Computed values

Compound & Space group & System & expt. & Functional & Remark & Result \\
\hline
monoclinic Bi₂Te₃ & No. 12 & no spin & Bi2Te3 (R-3m): volume = 33.95 Å³/atom (diffraction) & r2SCAN+rVV10 & - & average volume per atom 35.3 Å³ per atom \\
orthorhombic Ba₂Sc₂Se₅ & No. 46 & - & - & r2SCAN & - & crystallographic density Dx 4.49 g/cm3; decomposition energy ΔEd (compound minus competing phases) 71 meV per atom; atomization energy per atom 4.87 eV atom⁻¹ \\
CuFeSc2O5 & Pmma & - & - & r2SCAN+U & - & shear modulus of elasticity 64 GPa; elastic modulus 167 GPa \\
tetragonal Li₅GaS₄ & No. 111 & - & - & r2SCANh & - & calculated band gap 3.37 eV \\
CoPtAl & Cmcm & - & - & r2SCAN & - & net magnetic moment μ 0.00 μB per atom \\
Cd3TeO5 & P21 & - & - & r2SCAN+rVV10 & - & average volume per atom 13.9 Å³ per atom \\
Al3CrO6 & R-3 & - & - & r2SCAN+U & - & shear modulus of elasticity 152 GPa; elastic modulus 379 GPa \\
tetragonal Mn₄WN₅ & No. 82 & - & - & r2SCAN & - & highest magnetic moment on any atom 3.36 Bohr magnetons; net magnetization 0.00 T; absolute spin polarisation at the Fermi level 0.00 %; FM stabilisation energy against the most favourable competing order -334 meV per magnetic atom \\
monoclinic ZnAu₃GaSe₄ & No. 8 & - & - & r2SCAN+rVV10 & - & average volume per atom 22.6 Å³ per atom \\
orthorhombic CrSeAt & No. 59 & - & - & HSE06 & - & calculated minimum direct band gap 0.75 eV \\
wurtzite-derived Mg2SbN3 & Cmc21 & (001) surface & - & r2SCAN+rVV10 & may be polar & specific surface energy 1.84 J m-2 \\
tetragonal ZnBe₂Se₃ & No. 119 & - & - & r2SCAN+rVV10 & - & heat of formation -0.88 eV atom⁻¹ \\
orthorhombic Sc₆Si & No. 57 & - & - & r2SCAN & the magnetic order is undecided & highest magnetic moment on any atom 0.44 Bohr magnetons; net magnetization 0.22 T; absolute spin polarisation at the Fermi level 10 %; FM stabilisation energy against the most favourable competing order -1 meV per magnetic atom \\
trigonal Mg₆Ti₈N₇ & No. 162 & - & - & r2SCAN & - & heat of formation -1.23 eV atom⁻¹ \\
CaIn2Sb2 & R-3m & start: HSE06 & - & G0W0 from HSE06 with spin-orbit coupling & - & energy margin of the class assignment at the G0W0 level 0.34 eV; E_inv (G0W0, negative for inverted bands) 0.34 eV; lasting inversion energy from one-shot GW 0.34 eV \\
MgMn2Te3 & Cmc21 & - & - & r2SCAN+rVV10 & - & crystallographic density Dx 4.50 g/cm3; decomposition energy ΔEd (compound minus competing phases) 26 meV per atom; atomization energy per atom 3.40 eV atom⁻¹ \\